DFT results

## MoPt$_{2}$Cu [P4/mmm, #123]
PET-OMat-S (machine-learned potential) results
lowest optical-branch frequency at the BZ center (negative for an imaginary mode): 91.79 cm⁻¹

## ZrMo$_{3}$C$_{2}$N$_{2}$ [Pmmm, #47]
GGA-PBEsol results
volume: 10.5 A^3/atom

## LiMgN [Pnma]
PET-OMAD-S+D3(BJ) (machine-learned potential) results
mean phonon thermal conductivity κ$_{ph}$ at a temperature of 300 K: 10.46 W/(m K)
isotopically pure lattice thermal conductivity κ$_{pure}$ at room temperature, averaged over x, y and z: 10.64 W/(m K)

## NiBiIn$_{4}$ [P4/mmm, #123]
PET-OMat-S (machine-learned potential) results
remark: without LO-TO splitting
highest phonon wavenumber at q = 0 (without LO–TO splitting): 168 cm⁻¹

## Pb$_{4}$Cd$_{2}$Se$_{5}$Te [P$\bar{3}$m1, #164], biaxial ε$_{∥}$ = +0.75%, (0001) plane
WC results
volume: 27.2 A^3/atom

## Zr$_{3}$Cu$_{2}$ [I4/mmm, #139]
GGA-PBEsol results
c$_{33}$: 154.0 GPa
c$_{44}$: 68.19 GPa
Poisson's ratio ν$_{H}$ in the Hill approximation: 0.319
speed of sound (longitudinal, polycrystalline): 4.926 km/s
shear sound speed (polycrystalline): 2.537 km/s
elastic-constant Debye temperature T$_{D}$: 323.6 K
experiment: Zr3Cu2 (amorphous): Debye temperature 180 K

## Cu$_{3}$VS$_{2}$Te$_{2}$ [Cmm2, #35]
GGA-PBEsol results
remark: without LO-TO splitting
highest phonon wavenumber at q = 0 (without LO–TO splitting): 429 cm⁻¹

## Si$_{3}$C$_{2}$ [Cm, #8], biaxial ε$_{∥}$ = -0.8%, (001) plane
PET-OMAD-S (machine-learned potential) results
strain energy per atom: 1.208 meV atom⁻¹
mean in-plane stress σ$_{∥}$ (positive = tensile): -2.042 GPa

## TiMo3Si2C6 [P3m1]
GGA-PBEsol results
lowest optical-branch frequency at the BZ center (negative for an imaginary mode): 44.35 cm⁻¹

## Au$_{2}$HPS$_{4}$ [P1, #1], biaxial ε$_{∥}$ = +1%, (001) plane
r²SCAN results
ε$_{s}$: 5.4

## CdIn$_{4}$Bi$_{4}$S [R3m, #160]
GGA-PBEsol results
G$_{VRH}$: 13.84 GPa
E$_{VRH}$: 36.93 GPa
c$_{11}$: 58.12 GPa
c$_{12}$: 28.56 GPa
c$_{13}$: 24.43 GPa
c$_{33}$: 63.26 GPa

## Fr$_{2}$K$_{6}$Te$_{3}$Se [Fmm2, #42]
r²SCAN results
theoretical density: 3.272 g/cm³
mean nearest-neighbour distance: 3.505 Å
unit-cell parameter a: 11.77 Å
unit-cell parameter b: 11.82 Å
cell parameter along the c axis: 16.68 Å
average distance from the K site to its 10 nearest neighbors: 3.935 Å

## Al3Zr [P4/mmm], on the lattice of Mg3Zr
HSE results
theoretical energy band gap: 0.00 eV
experiment: unstrained Al3Zr (tetragonal, I4/mmm): band gap 0 eV (a metal, no gap)

## nickel trialuminide [C2/m, #12], uniaxial [100] strain of -1%
r²SCAN results
electronic DOS in a window of about ±0.2 eV centered on the Fermi energy: 0.453 states/eV per atom
average band velocity magnitude at E$_{F}$: 6.581 10⁵ m/s
strain energy per atom: 0.338 meV atom⁻¹
stress along the uniaxial loading direction (positive for tension): -0.583 GPa

## TaVN$_{2}$ [Pmma, #51]
r²SCAN results
volume: 9.7 A^3/atom

## B$_{3}$AlP$_{3}$As [Amm2, #38], P = 3 GPa
HSE12 results
theoretical energy band gap: 0.71 eV

## Pt$_{3}$ZnO$_{6}$ [Cmmm, #65]
r²SCAN results
formation enthalpy: -0.85 eV per atom

## TaNbC [Cm, #8]
LDA results
remark: doubtful: it includes the strain energy of another functional's geometry
energy of mixing ΔE$_{mix}$ (reference states: Nb$_{2}$C and Ta$_{2}$C, both in space group P$\bar{3}$1m): -1.208 meV atom⁻¹

## Ni$_{2}$In$_{3}$ [P$\bar{3}$m1, #164]
r²SCAN results
theoretical density: 8.714 g/cm³
mean nearest-neighbour distance: 2.625 Å
unit-cell parameter a: 4.380 Å
cell parameter along the c axis: 5.297 Å
average distance from the Ni site to its 11 nearest neighbors: 2.757 Å
experiment: a = 4.387, c = 5.295 Å (diffraction)

## SrBi$_{2}$S$_{4}$ [R$\bar{3}$m, #166]
GGA-PBEsol results
theoretical energy band gap: 1.02 eV

## rhombohedral lanthanum gallium oxide, under biaxial strain of +3.6% in the (0001) plane, other dimensions fixed
GGA-PBEsol results
strain energy per atom: 38.54 meV atom⁻¹
mean in-plane stress σ$_{∥}$ (positive = tensile): 13.56 GPa

## BaPd4O8 [R-3m]
PET-OMat-S (machine-learned potential) results
lowest optical-branch frequency at the BZ center (negative for an imaginary mode): -138.5 cm⁻¹

## HfRuPdGa [I-4m2]
rSCAN results
theoretical energy band gap: 0.00 eV

## FrGaO$_{2}$ [I$\bar{4}$2d, #122], biaxial ε$_{∥}$ = -2.4%, (001) plane
GGA-PBEsol results
volume: 17.9 A^3/atom